Calculated properties

formula; symmetry; system; functional; remark; result; experiment
BaPb2Bi2; R-3m, rhombohedral; -; Meep, on r2SCAN; -; "image contrast of the mask's dense lines 95.3 %; mask-induced best-focus difference between two pitches 17.7 nm"; -
KNaSmTaO5; P4/nmm, tetragonal; -; Boltzmann equation in r2SCAN; -; "fraction of the phonon thermal conductivity carried by interband tunneling at 300 K (r2SCAN BTE) 12.88 %; κL,max/κL,min (r2SCAN, 300 K) 1.61; lowest directional κL at 300 K (r2SCAN) 1.99 W m-1 K-1; mean relative phonon linewidth at 300 K (r2SCAN) 4.3 %; orientation-averaged phonon thermal conductivity at 300 K from r²SCAN Boltzmann transport calculations 2.79 W m-1 K-1"; -
(111)-oriented SrNi2P4 surface; Fddd, orthorhombic; no spin; r2SCAN meta-GGA; -; γ_surf 0.88 J m⁻²; -
Sc3Ni2; P4/mbm, tetragonal; -; r2SCAN+rVV10; -; K0 98 GPa; -
Cs2BaBr4; I-42d, tetragonal; -; a model fitted to full electron-phonon transport (PBEsol, on bands fitted to HSE06's); -; maximum n-type power factor (direction-averaged, from a model fitted to full matrix elements) 1.5 μW/(cm K²); -
LiAsO3; R3c, rhombohedral; no spin; HSE06+D3; -; "calculated minimum direct band gap 3.94 eV; density 5.26 g/cm³"; LiAsO3 (C2/c): density = 3.66 g/cm³ (single crystal, pycnometry)
Nb6SiC3; P2_1/m, monoclinic; -; r2SCAN meta-GGA; -; K0 238 GPa; -
strontianite (SrCO3); -; (100) facet; r2SCAN meta-GGA; -; γ_surf 0.59 J m⁻²; -
Na2ZnO2; P21/c; -; HSE06 hybrid DFT; -; "aa component of the lattice thermal conductivity tensor at 300 K (phonon Boltzmann equation, DFT-HSE06) 2.64 W m-1 K-1; lattice thermal conductivity κb at 300 K from HSE06 BTE calculations 3.26 W m-1 K-1; lattice thermal cond. κ_latt ∥ c (T = 300 K, HSE06, Boltzmann eq.) 2.77 W m-1 K-1; HSE06 BTE mean free path Λ50 at 50% thermal conductivity accumulation at 300 K 16.1 nm; isotropic average of κl at 300 K in the absence of isotopic disorder (HSE06 Boltzmann transport calculation) 2.90 W m-1 K-1; fractional four-phonon scattering rate Γ4/Γ_tot of heat-carrying phonons at 300 K from the HSE06 Boltzmann transport equation (BTE) 11.8 %"; -
Nd6Zn5; I4/mmm; -; r2SCAN meta-GGA; -; volume 25.8 Å3/atom; -
Ni3Fe2(HPO3)4(SeO3)2·2H2O; P-1; -; r2SCAN+U; -; volume 10.9 Å3/atom; -
FeIrO4; P2/c, monoclinic; -; r2SCAN meta-GGA; -; "maximum local magnetic moment 3.56 μ_B; saturation magnetisation μ_0M_s 0.60 T; abs(P(EF)) 71 %; energy by which FM order is favored over the best competing order 67 meV per magnetic atom"; -
Hg2CdSe3; Cc, monoclinic; -; Boltzmann equation in r2SCAN+rVV10; -; mean relative phonon linewidth at 300 K (BTE, r2SCAN) 10.03 %; -
Zn5Te4Se; I-4; -; r2SCAN+rVV10; -; total magnetic moment per atom 0.00 μ_B/atom; -
Tb3Sb2Te; C2/c, monoclinic; -; r2SCAN+rVV10, harmonic; -; "DFT (r2SCAN) frequency of the lowest-lying period-doubling lattice mode (imaginary taken as negative) 40 cm^-1; largest vibrational wavenumber at the Brillouin-zone centre (r2SCAN, LO shift omitted) 159 cm^-1; min. optical phonon freq. at Γ (DFT-r2SCAN, neg. if imag.) 58 cm^-1; r²SCAN mean phonon frequency 109 cm^-1; zero-point energy (ZPE) calculated with r2SCAN 20.3 meV/atom; upper edge divided by lower edge of the lowest-frequency gap in the r2SCAN phonon spectrum (set to 1 without a gap) 1"; -
ZrFe3; R-3m; -; r2SCAN meta-GGA; -; "density 7.53 g/cm³; energy relative to the most stable decomposition products 21 meV/atom; E_coh per atom 5.06 eV per atom; electronic DOS g(EF) 0.41 per eV per atom"; -
PHS2; Pna2_1, orthorhombic; -; TASK; -; calculated direct–fundamental bandgap difference (TASK) 0.04 eV; -
AlSe; R3m, rhombohedral; -; TASK; -; calculated direct–fundamental bandgap difference (TASK) 1.32 eV; -
(210)-oriented TlBi2O6 surface; P4_2/mnm, tetragonal; -; r2SCAN meta-GGA; -; γ_surf 0.83 J m⁻²; -
(201)-oriented Pd2Cu5Ga surface; Pbam, orthorhombic; -; r2SCAN meta-GGA; -; γ_surf 1.47 J m⁻²; -
FeNiAs; Pm; -; r2SCAN meta-GGA; -; enthalpy of formation -0.13 eV per atom; -
La3GaO; Pm-3m; -; r2SCAN+rVV10, for the best-conducting or the mean polarisation; above a zero of ε1 at 1.09 eV that is too damped to count; energy of the first plasmon for the polarisation of highest conductivity or averaged over polarisations 8.39 eV; -
orthorhombic BaPbO3; -; -; r2SCAN0; -; total magnetic moment per atom 0.00 μ_B/atom; -
AgCd2AlO4; I-42m, tetragonal; -; r2SCAN meta-GGA; -; enthalpy of formation -1.61 eV per atom; -
Dy6Pt2O; P2_1/c, monoclinic; -; r2SCAN meta-GGA; -; "density 10.83 g/cm³; energy relative to the most stable decomposition products 21 meV/atom; electronic DOS g(EF) 0.79 per eV per atom"; -
CaGeO3 perovskite; Pnma; -; HSE06 hybrid DFT; -; calculated band gap Eg 3.85 eV; -
(201)-oriented Tc5Si surface; C2/m, monoclinic; -; r2SCAN meta-GGA; -; γ_surf 2.58 J m⁻²; -
Zn2SiS4; I-42m, tetragonal; -; r2SCAN meta-GGA; -; "lattice thermal conductivity along the a axis at 300 K from the Boltzmann transport equation with r2SCAN 11.76 W m-1 K-1; component of the lattice thermal conductivity tensor along b at 300 K (DFT-r2SCAN, BTE) 11.76 W m-1 K-1; lattice thermal conductivity along the c axis at 300 K (BTE, r2SCAN) 16.40 W m-1 K-1; mean free path above which phonons carry half of the heat at 300 K (Boltzmann transport, r²SCAN) 176.3 nm; r2SCAN-BTE orientationally averaged lattice thermal conductivity at 300 K in the isotopically pure limit 13.85 W m-1 K-1; four-phonon scattering rate of heat-carrying phonons normalized to their total rate at 300 K (Boltzmann equation, r2SCAN functional) 10.7 %"; -
Sm2Ti2O7; Fd-3m; -; r2SCAN meta-GGA; -; K0 201 GPa; bulk modulus = 185.4 GPa (pyrochlore, single crystal, single-crystal high-pressure XRD)
c-Hf3N4; -; -; r2SCAN meta-GGA; -; enthalpy of formation -1.79 eV per atom; -
Ca2BeSi2O7; P-42_1m, tetragonal; -; HSE06 hybrid DFT; -; phonon thermal conductivity κph at 300 K in the best heat-conducting direction, calculated with HSE06 3.61 W m-1 K-1; -
orthorhombic SrZrO3; Pnma, orthorhombic; -; G0W0@r2SCAN (with r2SCAN's spin-orbit coupling added); -; "calculated lowest direct G₀W₀ quasiparticle gap including SOC 5.92 eV; smallest vertical gap minus band gap by single-shot GW including spin-orbit effects 0.03 eV"; -